Q: What does LDA give for rock-salt LaSb in Fm-3m, no. 225?
A: The density of states within about 0.2 eV of the Fermi level is 0.160 states/eV per atom, the mean Fermi velocity is 6.095 10⁵ m/s, the shear modulus (Hill average) is 34.15 GPa, the Young's modulus (Hill average) is 86.61 GPa, the elastic constant C11 is 157.2 GPa and the elastic constant C12 is 14.77 GPa.

Q: What does PBE give for Sc2AlIn5 in I4/mmm?
A: The volume is 22.1 Å³/atom.

Task: estimate the RPBE result for tetragonal SrPd₂Ge₂ in I4/mmm, no. 139.
Answer: density of states within about 0.2 eV of the Fermi level 0.545 states/eV per atom

Task: estimate the PBEsol result for rhombohedral NaN₃ (at 5 GPa).
Answer: lowest optical phonon at the zone centre (negative if imaginary) 144.0 cm⁻¹

Task: estimate the r2SCAN result for tetragonal NiCuAl₂ in P4/mmm, no. 123.
Answer: volume 12.3 Å³/atom

Q: What does PET-OMAD-S (machine-learned potential) give for trigonal GaBPSb in P3m1, no. 156 (+1% biaxial strain in the (0001) plane)?
A: The energy relative to the unstrained cell is 2.493 meV/atom and the mean in-plane stress, positive in tension is 2.066 GPa.

Task: estimate the GW (G0W0 from PBE) result for rock-salt SrS in Fm-3m.
Answer: computed smallest direct gap 4.506 eV
As measured, it has a smallest direct gap of 4.83 eV (NaCl type, single crystal, 2 K, direct gap at X point).

Q: What does PET-OMAD-S (machine-learned potential) give for TaNbWC3 in I4mm?
A: The shear modulus (Hill average) is 143.5 GPa, the Young's modulus (Hill average) is 373.2 GPa, the elastic constant C11 is 499.2 GPa, the elastic constant C12 is 291.3 GPa, the elastic constant C13 is 158.4 GPa and the elastic constant C33 is 589.4 GPa.

Task: estimate the LDA+SOC result for cubic CuAg₃Br₄ in Pm-3m, no. 221.
Answer: density of states within about 0.4 eV of the Fermi level 0.200 states/eV per atom

Q: What does PBEsol give for B2 TiOs in Pm-3m?
A: The phonon-limited resistivity at 300 K is 4.0 μΩ cm.

Q: What does PBE give for orthorhombic CaGe in Cmcm, no. 63?
A: The density of states within about 0.2 eV of the Fermi level is 0.422 states/eV per atom.

Q: What does r2SCAN give for tetragonal CdZnS₂ in P-4m2, no. 115 (at 1 GPa)?
A: The hole mass (harmonic mean over directions) is 0.373 m_e.

Q: What does PBEsol give for Ta2Mo3 in R-3m (remark: without LO-TO splitting)?
A: The highest zone-center phonon frequency is 242 cm-1.

Q: What does revTPSS give for c-BN (-4.5% biaxial strain in the (001) plane, other dimensions held)?
A: The energy relative to the unstrained cell is 79.95 meV/atom and the mean in-plane stress, positive in tension is -51.89 GPa.

Q: What does B3LYP give for rock-salt SrO in Fm-3m?
A: The computed band gap is 5.22 eV.
Experimentally, SrO (Fm-3m) has a band gap of 5.7 eV.

Q: What does PBEsol give for antifluorite Li2Te in Fm-3m (+2.4% uniaxial strain along [111])?
A: The lattice constant a is 6.482 Å, the density is 3.453 g/cm³, the mean distance to the nearest neighbour is 2.795 Å, the shortest distance from Li to its first shell of neighbours is 2.795 Å, the longest distance from Li to its first shell of neighbours is 2.841 Å and the mean transverse strain is -0.426 %.
Experimentally, unstrained Li2Te (fluorite, Fm-3m) has a = 6.5 Å (X-ray diffraction) and a density of 3.39 g/cm³ (X-ray).

Task: estimate the PBE result for CuAu-ordered GaAlN₂ in P-4m2, no. 115.
Answer: formation energy -0.86 eV/atom

Task: estimate the PBEsol result for cubic W₇Ta in Pm-3, no. 200.
Answer: longitudinal speed of sound in a polycrystal 4.979 km/s, transverse speed of sound in a polycrystal 2.572 km/s and elastic Debye temperature 339.0 K

Task: estimate the PBEsol result for wurtzite GaP in P6₃mc, no. 186.
Answer: elastic constant C13 35.46 GPa, elastic constant C33 188.5 GPa, elastic constant C44 42.74 GPa, Poisson's ratio (Hill average) 0.242, Vickers hardness (empirical estimate) 7.937 GPa and longitudinal speed of sound in a polycrystal 6.090 km/s
Experimentally, GaP (F-43m) has a Poisson's ratio of 0.31 (single crystal), a Knoop hardness of 8.34 GPa and a longitudinal speed of sound of 6.32 km/s (298 K).

Task: estimate the PET-MAD-S 1.6 (machine-learned potential) result for wurtzite ZnO in P63mc (-0.75% biaxial strain in the (0001) plane).
Answer: energy relative to the unstrained cell 0.932 meV/atom and mean in-plane stress, positive in tension -1.697 GPa

Task: estimate the PBEsol result for rock-salt CaTe in Fm-3m (-1% biaxial strain in the (111) plane).
Answer: shear modulus (Hill average) 26.24 GPa, Young's modulus (Hill average) 65.31 GPa, energy relative to the unstrained cell 1.405 meV/atom, mean in-plane stress, positive in tension -0.718 GPa and Poisson's ratio (Hill average) 0.245

Q: What does PBEsol give for β-brass (CuZn) in Pm-3m (-2% biaxial strain in the (111) plane)?
A: The computed band gap is 0.00 eV.
When unstrained CuZn (Pm-3m) is measured, the band gap is 0 eV (metallic, no gap).

Q: What does PET-MAD-S 1.6 (machine-learned potential) give for trigonal Cu₂Al₃ in P-3m1, no. 164 (+2% biaxial strain in the (0001) plane)?
A: The energy relative to the unstrained cell is 8.848 meV/atom and the mean in-plane stress, positive in tension is 4.684 GPa.

Task: estimate the PET-OMat-S (machine-learned potential) result for nickeline (NiAs) in P63/mmc.
Answer: volume 14.4 Å³/atom
Experimentally, NiAs (P63/mmc) has a volume of 14.07 Å³/atom (diffraction).